compound  symmetry  case  method  remark  result  experiment
orthorhombic NaGe₂N₃  Cmc2₁  -  PBEsol0  -  calculated band-gap energy 4.7 eV  -
orthorhombic TiGeO₄  Cmmm  V(O)⁰ defect (next to 2 Ge and 1 Ti), 24-atom cell, from the pure elements  DFT (PBEsol)  -  formation energy 4.3 eV  -
cubic CsI  Fm3̄m  (001) surface, 3.8 Å film  DFT (PBE)  -  surface formation energy 0.1 J m-2  -
WMo2S3Se3  -  sheet  DFT (PBEsol)  -  formation enthalpy -0.8 eV per atom  -
orthorhombic ordered Ta₀.₅Nb₀.₅N  Imm2  V(Ta)⁰ defect, 32-atom cell  DFT (LDA)  -  average displacement of first-nearest-neighbor atoms away from the defect site 0.119 Å; largest atomic shift in the host crystal 0.141 Å  -
rhombohedral VWCN  R3m  (112̄0) surface, 4.6 Å film  DFT (PBE)  -  work function φ 4.6 eV  -
Sb2Se2Te  R-3m  Si substituting for Sb, 1 in 14  DFT (LDA)  doubtful  cell spin magnetic moment 0.012 μB; maximum site-projected spin moment 0.001 μB  -
orthorhombic AgAuF₄  Fmmm  Pb(Ag) defect, 1 in 4  DFT (r2SCAN)  -  cell spin magnetic moment 0.999 μB; maximum site-projected spin moment 0.166 μB  -
tetragonal ordered Si₀.₂₅Ge₀.₇₅  P4̄m2  -  DFT (PBE)  -  volume per atom 23 Å³ per atom  -
VNbS4  P-6m2  -  PBE+D3(BJ)  -  average DOS within approximately ±0.4 eV of the Fermi level 0.562 states/eV per atom; spin polarization near EF -13.31 %; maximum site-projected spin moment 0.819 μB  -
Y2Sc4AlN7  Imm2  -  revPBE  doubtful: it includes the strain energy of another functional's geometry  formation enthalpy -1.7 eV per atom  -
karrooite (MgTi2O5)  Cmcm  -  DFT (PBE)  doubtful: it includes the strain energy of another functional's geometry  formation enthalpy -3.0 eV per atom  formation enthalpy = -2509 kJ/mol (298 K, NIST-JANAF thermochemical tables)
TaNbW2S8  Pmm2  -  GFN1-xTB (tight binding)  -  volume per atom 17 Å³ per atom  -
Ni  R-3m  neutral H interstitial, under +1.6% of biaxial strain in the (111) plane, 27-atom cell  PW91  -  average DOS within approximately ±0.4 eV of the Fermi level 1.547 states/eV per atom; spin polarization near EF -64.55 %; cell spin magnetic moment 16.37 μB; maximum site-projected spin moment 0.651 μB  -
tetragonal Y₂PtZn  P4/mmm  -  DFT (PBE)  -  a 3.554 Å; length of lattice vector c 7.008 Å  -
orthorhombic ordered Si₀.₅Ge₀.₅  Pmma  (001) surface, 5.6 Å film, hydrogen-capped  HSE06@PBE  -  CBM depth below vacuum 3.1 eV  -